{"formula": "Zr6Nb2O17", "sg": "C2", "xc": "r²SCANh", "volume [Å³ per atom]": 10.7}
{"formula": "MgZrN2", "sg": "No. 141", "xc": "r²SCAN+rVV10", "volume [Å³ per atom]": 11.4}
{"formula": "KBaGdWO6", "sg": "F-43m", "xc": "r²SCAN", "volume [Å³ per atom]": 14.8}
{"formula": "Ba3Lu4O9", "sg": "No. 155", "xc": "r²SCAN0", "volume [Å³ per atom]": 16.1, "measured": "Ba3Lu4O9 (R3): volume 16.24 Å³/atom (diffraction)"}
{"formula": "CsInTe2", "sg": "No. 140", "xc": "r²SCAN", "volume [Å³ per atom]": 40.6, "measured": "CsInTe2 (C2/c): volume 42.56 Å³/atom (293 K, diffraction)"}
{"formula": "Ni2MnSi", "sg": "Fm-3m", "xc": "r²SCAN", "volume [Å³ per atom]": 11.3}
{"formula": "Sr3ZnPtO6", "sg": "No. 167", "xc": "HSE06+D3", "volume [Å³ per atom]": 13.1, "measured": "volume 13.65 Å³/atom (293 K, diffraction)"}
{"formula": "FeCo3", "sg": "No. 221", "xc": "r²SCAN", "volume [Å³ per atom]": 11.1}
{"formula": "Rb3CuTe2", "sg": "R-3c", "xc": "r²SCAN+rVV10", "volume [Å³ per atom]": 44.4}
{"formula": "TbRhSb", "sg": "No. 62", "xc": "r²SCAN", "volume [Å³ per atom]": 21.2}
{"formula": "CoGeS", "sg": "No. 61", "xc": "r²SCAN", "volume [Å³ per atom]": 14.2}
{"formula": "Fe3Al2", "sg": "Fdd2", "xc": "r²SCAN", "volume [Å³ per atom]": 12.7}
{"formula": "SiSe2", "sg": "No. 137", "xc": "r²SCAN+rVV10", "volume [Å³ per atom]": 24.5, "measured": "SiSe2 (Ibam): volume 28.28 Å³/atom (diffraction)"}
{"formula": "Fe3Pd4", "sg": "No. 12", "xc": "r²SCAN", "volume [Å³ per atom]": 13.9}
{"formula": "TaNiP2", "sg": "No. 62", "xc": "r²SCAN", "volume [Å³ per atom]": 13.6}
{"formula": "Ag3TeSe4", "sg": "No. 65", "xc": "GGA-PBEsol", "volume [Å³ per atom]": 21.2}
{"formula": "ZrNbGa", "sg": "No. 139", "xc": "r²SCAN", "volume [Å³ per atom]": 18.9}
{"formula": "Sc2RhCu", "sg": "No. 51", "xc": "r²SCAN", "volume [Å³ per atom]": 16.8}
{"formula": "MnSn2", "sg": "No. 140", "xc": "r²SCAN", "volume [Å³ per atom]": 21.1, "measured": "volume 20.13 Å³/atom (diffraction)"}
{"formula": "Ta2Nb5Mo4", "sg": "No. 12", "xc": "r²SCAN", "volume [Å³ per atom]": 17.0}
{"formula": "ErNi2Ge2", "sg": "No. 139", "xc": "r²SCAN", "volume [Å³ per atom]": 15.6}
{"formula": "Zr4Pt2N", "sg": "Fd-3m", "xc": "r²SCAN+rVV10", "volume [Å³ per atom]": 17.4}
{"formula": "ThMn2Co3", "sg": "No. 191", "xc": "r²SCAN", "volume [Å³ per atom]": 15.2}
{"formula": "Ti4ZnGa5", "sg": "No. 83", "xc": "r²SCAN", "volume [Å³ per atom]": 15.4}
{"formula": "CaGa2S4", "sg": "No. 70", "xc": "r²SCANh", "volume [Å³ per atom]": 22.0, "measured": "CaGa2S4 (P21/c): volume 22.55 Å³/atom (270 K, diffraction)"}
{"formula": "Sn3Se2S2", "sg": "No. 12", "xc": "optB86b-vdW", "volume [Å³ per atom]": 26.8}
{"formula": "NaScSnO4", "sg": "No. 26", "xc": "HSEsol", "volume [Å³ per atom]": 11.6}
{"formula": "Sc7V9O24", "sg": "No. 1", "xc": "r²SCAN+U", "volume [Å³ per atom]": 11.1}
{"formula": "KMgAsO4", "sg": "No. 148", "xc": "r²SCAN", "volume [Å³ per atom]": 14.9}
{"formula": "AgCr(SO4)2", "sg": "No. 12", "xc": "r²SCAN+U", "volume [Å³ per atom]": 12.5}
{"formula": "YSc2N3", "sg": "P-3m1", "xc": "HSE", "volume [Å³ per atom]": 12.4}
{"formula": "ordered Pd2Sb0.5As0.5", "sg": "No. 36", "xc": "r²SCAN+rVV10", "volume [Å³ per atom]": 16.4}